Calculated properties

r2SCAN+rVV10 predicts that P substituting for Te (site 1 of 6) in Bi3SbTe6 (P1) (1 in 18) has a calculated widest gap near the Fermi level of 0.306 eV and a calculated gap between filled and empty levels of 0.000 eV.

DFT-PBEsol gives zincblende GaN (No. 216) a volume of 11.9 Å³ per atom. In experiments on GaN (P63mc), the volume is 11.52 Å³/atom (diffraction).